When Ge2SbScTe5 (space group P3m1) (+3.6% biaxial strain in the (0001) plane, other dimensions held) is calculated with DFT (r2SCAN), the computed band gap is 0.40 eV.
We ran hybrid DFT (HSE06) on a two-dimensional (2D) nanosheet of ordered Sn0.75Ge0.25S0.25Se0.5Te0.25 (on the lattice of Pb3GeSSe2Te) and found that its computed band gap is 1.41 eV.
We ran DFT (r2SCAN) on TaVO5 (space group I4mm) and found that its computed band gap is 0.45 eV.
When Ti2Ru4PtAl3 (space group R3m) (+1.5% uniaxial strain along [0001]) is calculated with r2SCAN+rVV10, the computed band gap is 0.00 eV.
When ordered ZnS0.5Se0.5 (space group R3m) is calculated with vdW-DF-cx, the computed band gap is 1.59 eV.
We ran hybrid DFT (HSE06) on a sheet of PbSe and found that its computed band gap is 1.68 eV.
When TaAs (space group P6_3/mmc) is calculated with HSEsol, the computed band gap is 0.00 eV.
We ran DFT (PBEsol) on Cd4MnSe5 (space group R3m) (at 1 GPa) and found that its computed band gap is 0.00 eV.
We ran DFT-LDA on demicheleite-(I) (BiSI) and found that its computed band gap is 1.64 eV. As measured, BiSI (Pnma) has a band gap of 1.59 eV.
When ZrO2 (space group Pca21) (+3% biaxial strain in the (100) plane) is calculated with HSE06@PBE, the computed band gap is 5.54 eV. Experimentally, unstrained ZrO2 (phase not stated) has a band gap of 5.6 eV.
We ran hybrid DFT (HSE06) on ordered YTa0.5Nb0.5O4 (space group C2) (-1.5% uniaxial strain along [001]) and found that its computed band gap is 5.25 eV.
When GaBP2 (space group P-4m2) is calculated with GW (G0W0@PBEsol), the computed band gap is 1.08 eV.
We ran LAK on ScTlS2 (space group P6_3/mmc) and found that its computed band gap is 1.40 eV. Experiment gives ScTlS2 (P63/mmc) a band gap of 1.51 eV (optical).
When TaPt2Te6 (space group C2/m) is calculated with DFT-LDA, the computed band gap is 0.00 eV.
We ran PBE0 on pyrochlore Lu2Hf2O7 (space group Fd-3m) and found that its computed band gap is 4.90 eV.
When MnNiP (space group Pnma) is calculated with optB86b-vdW, the computed band gap is 0.00 eV.